Simulation summary

At the rev-vdW-DF2 level, alpha-OPb (P4/nmm, tetragonal) (uniaxially strained by -1.5% along [001]) (remark: without LO-TO splitting) shows a maximum zone-center phonon frequency (no LO-TO splitting) of 394 cm-1.
Experiment gives unstrained Si2V (hexagonal, P6222) c = 6.373 Å and a density of 4.7 g/cm³. At the r²SCAN level, C40 Si2V (P6222, hexagonal) (uniaxially strained by -2.4% along [11-20]) shows a lattice parameter c of 6.343 Å, a density of 4.830 g/cm3, an average nearest-neighbour interatomic distance of 2.470 Å, a minimum first-shell coordination distance d_min of Si of 2.461 Å, a largest Si–ligand distance in the first coordination shell of 2.662 Å and an average Poisson strain of 0.332 %.
According to LDA, Al7Cu (Fm-3m, cubic) (in the unit cell of AgAl7) (remark: doubtful) has a mean density of states in a window of roughly ±0.2 eV centred on EF of 0.324 states/eV per atom.
According to r²SCAN, MgRu2Ti (P4/mmm, tetragonal) has a mean density of states in a window of roughly ±0.2 eV centred on EF of 0.881 states/eV per atom, a mean Fermi velocity ⟨vF⟩ of 4.115 10⁵ m/s, an intraband plasma frequency ωp (isotropic average) of 6.195 eV, an in-plane Drude plasma frequency of 6.232 eV, a Drude plasma energy ħω_p along the c axis of 6.120 eV and a ρ0λ averaged over transport directions of 6.991 10⁻¹⁶ Ω m².
At the r²SCAN level, BaInMgPt2 (F222, orthorhombic) shows a mean density of states in a window of roughly ±0.4 eV centred on EF of 0.467 states/eV per atom.
Measurements on BaO3Zr (Pm-3m) find a volume of 14.73 Å³/atom (diffraction). According to Hartree-Fock+SOC, BaO3Zr (I4/mcm, tetragonal) (remark: doubtful) has a cell volume per atom of 15.1 Å3/atom.
According to HSE06, CdIn2O6Zn2 (R3m, rhombohedral) has a cell volume per atom of 13.5 Å3/atom.
At the ωB97X level, NaMgBN2 (I-4m2) (-1.5% uniaxial strain along [001]) shows a theoretical minimum direct energy gap of 8.548 eV.